First-principles data

Within PBEsol, CdZn4Se3Te2 (space group R3m) is found to have an average volume per atom of 26 Å3/atom. CaZrGa (space group P4/nmm, no. 129) was studied in vdW-DF3-opt2, where its mean density of states in a window of roughly ±0.2 eV centred on EF equals 0.816 states/eV per atom. Within vdW-DF-C09, Y₂SiC₂N₆ (space group C2/m, no. 12) is found to have an average volume per atom of 13 Å3/atom. Within PET-MAD-S 1.6 (machine-learned potential), BaMg₂As₂ (space group I4/mmm, no. 139) is found to have an average volume per atom of 26 Å3/atom. zirconium monosulfide (ZrS) (space group P4/nmm, no. 129) (biaxially strained by +1% in the (001) plane) was studied in r2SCAN, where its average volume per atom equals 18 Å3/atom. When unstrained ZrS (P4/nmm) is measured, the volume is 19.88 Å³/atom (diffraction). KCdSb (space group P63/mmc) was studied in HSE06, where its calculated smallest direct gap equals 0.726 eV. Hf₂SnSSe₅ (space group P3m1, no. 156) (uniaxial [11-20] strain of +2.4%) was studied in r2SCAN+D3(BJ), where its lowest Γ-point phonon frequency excluding acoustic modes (imaginary reported as negative) equals 17.05 1/cm. Within HSE06, Pb₅Si₂C (space group Cmm2, no. 35) is found to have a calculated Eg of 0.0 eV. Within PBEsol, Sr₂NiCuSb₂ (space group P-6m2, no. 187) (biaxially strained by +2.4% in the (0001) plane) is found to have a mean density of states in a window of roughly ±0.2 eV centred on EF of 0.715 states/eV per atom, a ΔE vs. the undeformed cell of 13.49 meV per atom and a ⟨σ∥⟩ (tension positive) of 3.403 GPa. Within r2SCAN, ordered Mg₀.₂₅Zn₀.₇₅Se₀.₇₅Te₀.₂₅ (space group Amm2, no. 38) (biaxially strained by +3% in the (001) plane) is found to have an ε(0) of 9. Within PBEsol, ordered Cs₀.₅Rb₀.₅AuTeSe₂ (space group C2, no. 5) is found to have a directionally averaged hole effective mass (harmonic mean) of 0.416 m_e, an arithmetic mean of the Voigt and Reuss shear moduli of 8.46 GPa, a VRH Young's modulus of 21.99 GPa, an ω_max(Γ) of the simulation cell of 230.2 1/cm, an E_mix (ref. CsAuTeSe₂ and RbAuTeSe₂, both C2/c) of 1.970 meV per atom and a VRH Poisson's ratio of 0.299. Within PBEsol, Hf₄Sn₂Bi₃Sb₃ (space group Fmm2, no. 42) is found to have a ΔHf of -0.3 eV atom⁻¹.